When FeVO3 in R3c, rhombohedral ((0001) biaxial strain, ε = -3%) is calculated with r2SCAN meta-GGA, the a-axis length is 4.897 Å, the cell parameter along the c axis is 13.98 Å, the ρ_calc is 5.310 g/cm^3, the average nearest-neighbor distance is 1.922 Å, the shortest center-to-vertex distance in the Fe coordination polyhedron is 1.968 Å and the longest center-to-vertex distance in the Fe coordination polyhedron is 2.120 Å.
We ran PBE+U on Co4TiGeO8 in Cm, monoclinic and found that its formation energy is -2.0 eV/atom.
When cubic perovskite CaZrO3 is calculated with GGA-PBE (remark: doubtful), the hole eff. mass (directional harmonic avg.) is 1.307 m₀.
When auricupride (Cu3Au) is calculated with PET-OMat-S (machine-learned potential), the volume is 13 Å³/atom. Experiment gives it a volume of 13.08 Å³/atom (diffraction).
We ran LAK on Ba2FeNbO6 in P4/mmm, tetragonal ((110) biaxial strain, ε = -0.8%) and found that its density of electronic states g(E) within roughly 0.2 eV on either side of the Fermi level is 0.091 states/eV per atom, its electron spin polarization in an energy window around EF is -29.05 % and its largest atomic spin magnetic moment is 4.090 μB.
When ordered Cd0.5Zn0.5SnO2 in Pmm2, orthorhombic (under 6 GPa pressure) is calculated with r2SCAN+D3(BJ), the longest center-to-vertex distance in the Sn coordination polyhedron is 2.158 Å and the volume change is -13.37 %.
When ordered Hf0.75Zr0.25O2 in P-4m2, tetragonal is calculated with WC, the conduction-band effective mass is 1.07 m₀.
We ran r2SCAN meta-GGA on Cd2HgF6 in P-3m1 (-3% biaxial strain in the (0001) plane) and found that its volume is 13 Å³/atom.
When B2NP in P-6m2, hexagonal is calculated with rev-vdW-DF2 (remark: without LO-TO splitting), the ω_max(Γ) is 1334 cm^-1.
When Ni3SO6 in R3, rhombohedral (ferromagnetic configuration) is calculated with GGA-PBE, the volume is 10 Å³/atom.
When InGaAlP3 in P3m1, trigonal ((0001) biaxial strain, ε = +3%) is calculated with GW (G₀W₀@PBE), the calculated smallest direct gap is 1.549 eV.
We ran GGA-PBEsol on ilmenite-type CaSnO3 (uniaxially strained by +0.5% along [0001]) and found that its elastic strain energy is 0.092 meV per atom and its uniaxial stress σ (positive in tension) is 0.687 GPa.